Simulation summary

Ba2HgMoO6 [Fm-3m] was studied in DFT-LDA (remark: without LO-TO splitting), where its highest phonon wavenumber at q = 0 (without LO–TO splitting) equals 825 cm-1.
Within DFT (PBEsol), tetragonal Ru2NiSnSi2 [P4/mmm, no. 123] is found to have a lowest optical phonon frequency at Γ (imaginary shown as negative) of 69.17 cm-1.
Within rev-vdW-DF2, monoclinic Ca5Se2I6 [C2/m, no. 12] is found to have a formation energy per atom of -1.82 eV per atom.
orthorhombic Pb2ZnS2Se [Cmc21, no. 36] ((001) biaxial strain, ε = -0.5%) was studied in r2SCAN meta-GGA, where its length of lattice vector a equals 11.96 Å, its lattice constant b equals 9.182 Å, its length of lattice vector c equals 6.276 Å, its density equals 6.001 g/cm3, its average nearest-neighbor distance ⟨d_NN⟩ equals 2.468 Å and its minimum first-shell coordination distance d_min of Pb equals 2.667 Å.
triclinic Cu2ZnBr2I2 [P1, no. 1] was studied in GFN1-xTB (tight binding), where its hole conductivity effective mass (directional harmonic mean) equals 1.301 m0, its G_Hill equals 10.65 GPa, its Hill Young's modulus E_H equals 27.61 GPa, its ν_H equals 0.296 and its speed of sound (longitudinal, polycrystalline) equals 2.774 km/s.
Within r2SCAN+D3(BJ), trigonal Hf2VS2Se4 [P-3m1, no. 164] (uniaxially strained by +0.8% along [0001]) is found to have a length of lattice vector a of 3.614 Å, a length of lattice vector c of 18.16 Å, a density of 6.372 g/cm3, an average nearest-neighbor distance ⟨d_NN⟩ of 2.558 Å, a minimum first-shell coordination distance d_min of S of 2.525 Å and a distance from sulfur to the furthest atom in its first coordination sphere of 2.525 Å.
Within r2SCAN meta-GGA, orthorhombic La3S4 [Cmmm, no. 65] is found to have a near-Fermi-level density of states (DOS, window half-width ≈ 0.2 eV) of 0.314 states/eV per atom, a G_Hill of 30.26 GPa, a Hill Young's modulus E_H of 76.65 GPa, a ν_H of 0.267, a speed of sound (longitudinal, polycrystalline) of 4.636 km/s and a polycrystalline shear wave velocity of 2.616 km/s.
Within PET-MAD-S 1.6 (machine-learned potential), lonsdaleite silicon is found to have a volume per atom of 20.2 Å³ per atom. Measurements on Si (Fd-3m) find a volume of 20.02 Å³/atom (300 K, diffraction).
Within r2SCAN+D3(BJ), monoclinic BiAs7S12 [Pm, no. 6] ((010) biaxial strain, ε = +0.8%) is found to have a strain-induced change in total energy of 0.342 meV atom⁻¹ and a mean in-plane stress σ_∥ (positive = tensile) of 0.304 GPa.
cubic Be4FeGe [F-43m, no. 216] (with the lattice vectors of Be4FeSi) was studied in BEEF-vdW, where its incompressibility equals 196 GPa.
Within vdW-DF-cx, cubic TaPdCuIn [F-43m, no. 216] is found to have a lowest optical phonon frequency at Γ (imaginary shown as negative) of 130.6 cm-1.
C2Sb2O6S2 [C2/c] (at 6 GPa) was studied in r2SCAN+D3(BJ), where its electron band mass equals 0.88 m0.
Within r2SCAN meta-GGA, Ni3Sb2 [Ibam] (+1% biaxial strain in the (001) plane) is found to have a near-Fermi-level density of states (DOS, window half-width ≈ 0.2 eV) of 0.443 states/eV per atom, a strain-induced change in total energy of 1.837 meV atom⁻¹ and a mean in-plane stress σ_∥ (positive = tensile) of 1.841 GPa.
monoclinic LiMgSc8Cu2Zn4 [P2/m, no. 10] was studied in DFT (PBEsol), where its formation energy per atom equals -0.24 eV per atom.
Within HSE06 hybrid DFT, orthorhombic Cs2SnBrCl3I2 [Amm2, no. 38] is found to have a density of 3.804 g/cm3, an average nearest-neighbor distance ⟨d_NN⟩ of 2.884 Å, a length of lattice vector a of 11.26 Å, a lattice constant b of 11.30 Å and a length of lattice vector c of 11.31 Å.
Within MACE-MPA-0 (machine-learned potential), rhombohedral Re3VS4Te4 [R3m, no. 160] is found to have an elastic stiffness constant C44 of 33.01 GPa, a ν_H of 0.308, a speed of sound (longitudinal, polycrystalline) of 3.946 km/s, a polycrystalline shear wave velocity of 2.079 km/s and an elastic-constant Debye temperature T_D of 247.1 K.